{"formula": "AlPb", "sg": "R-3m", "xc": "DFT-PBE", "lattice constant a [Å]": 3.388, "lattice constant c [Å]": 15.51, "density [g/cm³]": 7.569, "mean distance to the nearest neighbour [Å]": 3.241}
{"formula": "NbW3S8", "sg": "Pmm2", "case": "+1.2% uniaxial strain parallel to [001]", "xc": "PBE+D3(BJ)", "lattice constant a [Å]": 3.183, "lattice constant b [Å]": 11.96, "lattice constant c [Å]": 5.599, "density [g/cm³]": 7.015, "mean distance to the nearest neighbour [Å]": 2.415, "shortest distance from S to its first shell of neighbours [Å]": 2.411}
{"formula": "DyTaO4", "sg": "P2/c", "case": "+1% biaxial strain in the (010) plane", "measured": "DyTaO4 (P2/c): a = 5.14 Å (on the paper's own axes)", "xc": "DFT-PBEsol", "lattice constant a [Å]": 5.171, "lattice constant b [Å]": 5.382, "lattice constant c [Å]": 5.355, "density [g/cm³]": 9.148, "mean distance to the nearest neighbour [Å]": 1.989, "shortest distance from Dy to its first shell of neighbours [Å]": 2.307}
{"formula": "Mg3Cd3Zn2S8", "sg": "C2/m", "case": "at a pressure of 1.5 GPa", "xc": "DFT-PBE", "lattice constant a [Å]": 24.49, "lattice constant b [Å]": 3.722, "lattice constant c [Å]": 6.460, "density [g/cm³]": 4.516, "mean distance to the nearest neighbour [Å]": 2.599, "shortest distance from Zn to its first shell of neighbours [Å]": 2.539}
{"formula": "Ga5Al5C6As2", "sg": "P3m1", "case": "+0.5% biaxial strain parallel to (0001)", "xc": "DFT-PBEsol", "lattice constant a [Å]": 3.505, "lattice constant c [Å]": 24.11, "density [g/cm³]": 4.566, "mean distance to the nearest neighbour [Å]": 2.080, "shortest distance from Ga to its first shell of neighbours [Å]": 1.986, "longest distance from Ga to its first shell of neighbours [Å]": 2.402}
{"formula": "LaZn5", "sg": "P6/mmm", "case": "-0.8% biaxial strain parallel to (0001)", "measured": "unstrained LaZn5 (Zn5Ca type, P6/mmm): a = 5.43, c = 4.23 Å", "xc": "DFT-PBEsol", "lattice constant a [Å]": 5.310, "lattice constant c [Å]": 4.219, "density [g/cm³]": 7.507, "mean distance to the nearest neighbour [Å]": 2.684, "shortest distance from Zn to its first shell of neighbours [Å]": 2.608, "longest distance from Zn to its first shell of neighbours [Å]": 2.655}
{"formula": "Ta3Nb2VN6", "sg": "P-6", "xc": "DFT-PBE", "lattice constant a [Å]": 5.194, "lattice constant c [Å]": 5.760, "density [g/cm³]": 10.66, "mean distance to the nearest neighbour [Å]": 2.075, "shortest distance from N to its first shell of neighbours [Å]": 2.036, "longest distance from N to its first shell of neighbours [Å]": 2.175}
{"formula": "InAl3NAs3", "sg": "Cm", "case": "+3% biaxial strain parallel to (001)", "xc": "DFT-PBEsol", "lattice constant a [Å]": 8.012, "lattice constant b [Å]": 7.951, "lattice constant c [Å]": 6.476, "density [g/cm³]": 4.393, "mean distance to the nearest neighbour [Å]": 2.180, "shortest distance from As to its first shell of neighbours [Å]": 2.449}
{"formula": "ScSb3Se4Te2", "sg": "R3m", "case": "-0.5% biaxial strain parallel to (0001)", "xc": "PBE+D3(BJ)", "lattice constant a [Å]": 4.027, "lattice constant c [Å]": 57.87, "density [g/cm³]": 6.017, "mean distance to the nearest neighbour [Å]": 2.849, "shortest distance from Sb to its first shell of neighbours [Å]": 2.782, "longest distance from Sb to its first shell of neighbours [Å]": 3.041}
{"formula": "Sc3Fe4Ge4", "sg": "Immm", "xc": "DFT-PBE", "lattice constant a [Å]": 3.982, "lattice constant b [Å]": 6.745, "lattice constant c [Å]": 12.84}
{"formula": "SrCrAlO4", "sg": "C2", "xc": "PBE+U", "lattice constant a [Å]": 8.830, "lattice constant b [Å]": 5.509, "lattice constant c [Å]": 8.734, "β of the conventional cell [°]": 93.60}
{"formula": "HgZn2PAs", "sg": "P4mm", "xc": "PBE+D3(BJ)", "remark": "doubtful", "lattice constant a [Å]": 3.959, "lattice constant c [Å]": 6.648}